First-principles data

* SrCu3InS4 (Ama2, #40): HSE06 hybrid DFT calculated direct band gap 2.066 eV
* ZnPb3Se2Te2 (R3m, #160): HSE06 hybrid DFT calculated direct band gap 1.392 eV
* AlBN2 (P3m1): GW (G0W0@LDA) calculated direct band gap 6.791 eV
* C24H16S2 (P2_1/c, #14), external pressure of 1.5 GPa: DD-r2SCANH calculated direct band gap 3.139 eV
* CdI2-type silicon(IV) sulfide, +2.25% shear, axes [0001] and [11-20]: r2SCANh calculated direct band gap 2.931 eV
* CBrN (Pmmn, #59): HSE06+D3(BJ) calculated direct band gap 6.174 eV
* Tl3SeO4F (I4/mcm, #140), [001] axis strained by +2.4%, remaining dimensions unchanged: DFT (PBEsol) calculated direct band gap 2.671 eV
* CdP2 (Pna21), +2% biaxial strain in the (100) plane: optB88-vdW calculated direct band gap 1.484 eV [expt.: unstrained CdP2 (P43212): band gap 2.02 eV (single crystal, 293 K)]
* Ba2SrWO6 (C2/m, #12): r2SCAN0 calculated direct band gap 5.514 eV
* C6H8P2O4S (P2_1/m, #11): HSE06+D3 calculated direct band gap 2.246 eV
* KSrSb (P4/nmm, #129): DD-RSH-CAM calculated direct band gap 2.074 eV, median photon energy of the optical transitions 3.958 eV
* ordered Mg0.125Cd0.5Zn0.375S (P3m1, #156): CAM-B3LYP calculated direct band gap 5.152 eV
* HfTi3O8 (Immm), -0.8% uniaxial strain along [100]: HSE06 hybrid DFT calculated direct band gap 3.810 eV, direction-averaged hole mass mh (harmonic mean) 2.494 mₑ, strain-induced change in total energy 0.923 meV atom⁻¹, uniaxial tensile stress (negative in compression) -3.415 GPa
* CS2 (carbon bisulfide) (P4_2/mnm, #136): DFT-LDA calculated direct band gap 2.534 eV
* Ga3Al2P4As (R3m): MS1 calculated direct band gap 1.839 eV
* Mg2Zn4Se4TeS (Cm, #8): TASK calculated direct band gap 3.208 eV
* Ca3AsBrCl2 (P4/mmm), on the lattice of Ca3PBrCl2: WC calculated direct band gap 1.481 eV
* α-stannous selenide (Pnma, #62): HSE06 hybrid DFT calculated direct band gap 1.411 eV [expt.: smallest direct gap 1.05 eV (orthorhombic layered Pmcn, 300 K, polarised white-light reflection/transmission)]
* LaY3Hf4O14 (R-3m, #166), under biaxial strain of -1% in the (0001) plane: HSE06 hybrid DFT calculated direct band gap 5.212 eV, strain-induced change in total energy 3.232 meV atom⁻¹, mean in-plane stress σ∥ (positive = tensile) -3.764 GPa
* ordered Si0.125Ge0.875 (Cm, #8): r2SCAN meta-GGA calculated direct band gap 0.191 eV
* SnGe4Se4Te (R3m): optPBE-vdW calculated direct band gap 0.579 eV
* ordered ZnS0.25Se0.75 (Amm2, #38): r2SCAN meta-GGA calculated direct band gap 1.937 eV
* Ni2In-type barium difluoride, external pressure of 16 GPa: TPSSh calculated direct band gap 7.207 eV, median photon energy of the optical transitions 14.89 eV [expt.: BaF2 (fluorite, Fm-3m) at ambient pressure: smallest direct gap 11.0 eV (single crystal, Γ15-Γ1 interband transition, above exciton peak, reflection spectra)]
* perovskite yttrium orthoscandate, uniaxial [001] strain of -1%: HSE06 hybrid DFT calculated direct band gap 6.378 eV, median photon energy of the optical transitions 10.30 eV